Formula & Space group & Case & Functional & Remark & Result & expt. \\
\hline
NbMn2CuO6 & No. 146 & - & vdW-DF-cx & - & hole effective mass (harmonic mean over directions) 3.930 m_0; maximum spin magnetic moment on a single atom 4.321 Bohr magnetons & - \\
C12H14Cl4N4O2Pt & No. 2 & - & rVV10 & doubtful & hole effective mass (harmonic mean over directions) 7.837 m_0 & - \\
PtSn3S3Se5 & No. 156 & - & v2-sregTM & - & hole effective mass (harmonic mean over directions) 1.203 m_0 & - \\
C16H11ClO & No. 1 & - & DFT (LDA) & - & hole effective mass (harmonic mean over directions) 2.732 m_0 & - \\
GaBr2I & No. 12 & - & DFT (r2SCAN) & doubtful & hole effective mass (harmonic mean over directions) 8.267 m_0 & - \\
Pb3Mg2S3Se2 & No. 166 & - & DFT-PBEsol & - & hole effective mass (harmonic mean over directions) 0.230 m_0; median optical transition energy 3.533 eV & - \\
Pt3SnS8 & No. 12 & +2.4% equibiaxial strain in (100), other strain components zero & r2SCAN+rVV10 & doubtful & hole effective mass (harmonic mean over directions) 1.496 m_0 & - \\
Al5InAs3P3 & No. 156 & - & DFT (r2SCAN) & - & hole effective mass (harmonic mean over directions) 0.320 m_0; polycrystalline shear modulus in the Voigt-Reuss-Hill approximation 44.59 GPa; Hill Young's modulus E_H 112.7 GPa; C11 146.9 GPa; C12 49.27 GPa & - \\
HfO2 & No. 152 & - & AM05+U & doubtful & hole effective mass (harmonic mean over directions) 2.006 m_0 & - \\
SiBr4 & No. 217 & - & PBEsol+D3(BJ) & - & hole effective mass (harmonic mean over directions) 2.012 m_0 & - \\
H2Ca2O3 & P-3m1 & +1.6% uniaxial strain along [11-20], other dimensions held & hybrid DFT (HSE06) & doubtful & hole effective mass (harmonic mean over directions) 1.592 m_0 & - \\
CH3GeNO & No. 62 & - & DFT-PBEsol & - & hole effective mass (harmonic mean over directions) 2.552 m_0 & - \\
ordered Na0.8Li0.2I & No. 166 & biaxially strained by -2% in the (11-20) plane & DFT-PBEsol & - & hole effective mass (harmonic mean over directions) 0.820 m_0; ΔE vs. the undeformed cell 2.695 meV per atom; average in-plane stress (tensile positive) -0.687 GPa & - \\
C6I6 & P21/c & -2.25% biaxial strain in the (001) plane, other dimensions held & rVV10 & - & hole effective mass (harmonic mean over directions) 1.054 m_0; ΔE vs. the undeformed cell 3.891 meV per atom; average in-plane stress (tensile positive) -1.217 GPa & - \\
Ga5P3As2 & C2 & - & DFT (LDA) & - & hole effective mass (harmonic mean over directions) 0.149 m_0 & - \\
ZnCs2Si & No. 63 & -3% equibiaxial strain in (001), other strain components zero & PBEsol+D3(BJ) & - & hole effective mass (harmonic mean over directions) 0.441 m_0 & - \\
2H-CuScO2 & - & - & DFT-PBEsol & doubtful & hole effective mass (harmonic mean over directions) 1.999 m_0 & - \\
ZrS3 & No. 11 & -0.75% uniaxial strain parallel to [001] & r2SCAN+D3(BJ) & - & hole effective mass (harmonic mean over directions) 0.709 m_0; ΔE vs. the undeformed cell 0.214 meV per atom; uniaxial stress (+ tensile, − compressive) -0.360 GPa & unstrained ZrS3 (P21/m): hole mass 0.49 m_e (along a, nano-ARPES) \\
Mg2SnGe2O8 & C2/m & - & DFT-PBEsol & - & hole effective mass (harmonic mean over directions) 2.844 m_0 & - \\
triclinic tetrathiafulvalene (C6H4S4) & - & - & HSE06+D3 & doubtful & hole effective mass (harmonic mean over directions) 3.000 m_0 & - \\
SnGeSi2O8 & No. 6 & constrained to the TiGeSi2O8 lattice & DFT (r2SCAN) & - & hole effective mass (harmonic mean over directions) 1.347 m_0 & - \\
Zn4HgCd3Se8 & No. 160 & under 3 GPa pressure & DFT-PBEsol & doubtful: the gap is so narrow that the bands may be inverted & hole effective mass (harmonic mean over directions) 0.144 m_0 & - \\
K2AcBiS4 & P2/m & - & r2SCAN-L & doubtful & hole effective mass (harmonic mean over directions) 1.246 m_0 & - \\
Mo2O2ICl7 & No. 1 & biaxially strained by -1.5% in the (100) plane & rev-vdW-DF2 & doubtful & hole effective mass (harmonic mean over directions) 1.836 m_0 & - \\